DFT results

- cubic intermetallic MgTiIrIn (F-43m): DFT (r2SCAN) second-order elastic constant C44 79.94 GPa, Poisson's ratio (Hill) 0.362
- rhombohedral ordered AlAs0.25Sb0.75 (R3m): MACE-MPA-0 (machine-learned potential) volume 28.2 Å³ per atom
- TiNiCuAl (F-43m): DFT (r2SCAN) min. optical phonon freq. at Γ (imag. as negative) 133.4 cm^-1
- monoclinic intermetallic Sr2AgSn3 (Cm): hybrid DFT (HSE06) incompressibility 40 GPa
- SnSi3C2Ge2 (Pmm2): PBEsol+SOC electronic DOS in a window of about ±0.2 eV centered on the Fermi energy 0.297 states/eV per atom
- tetragonal ordered Hf1.5Ti0.5Rh (P4/mmm): vdW-DF2 formation energy from the elements -0.60 eV per atom
- VRh (Pm-3m): DFT-PBEsol volume 13.5 Å³ per atom; vs lab value: VRh (P4/mmm): volume = 13.58 Å³/atom (diffraction)
- BaCaBiTaO6 (R3): MACE-MPA-0+D3(BJ) (machine-learned potential) formation energy from the elements -2.76 eV per atom
- rhombohedral palladium oxide PdO2 (R-3m): HSE06+D3 (remark: without LO-TO splitting) maximum zone-center phonon frequency (no LO-TO splitting) 625 cm^-1
- monoclinic Cs4H4S3Te (Cm): DFT-PBEsol (remark: doubtful) direction-averaged hole mass m_h (harmonic mean) 3.373 m₀
- orthorhombic potassium lithium titanium selenide K2Li2TiSe4 (C222): DFT (r2SCAN) volume 27.2 Å³ per atom
- Ga2NP (Pmc21): PBEsol on HSE06 bands with spin–orbit coupling spherically averaged electron mobility μ_n (300 K) 1536 cm² V⁻¹ s⁻¹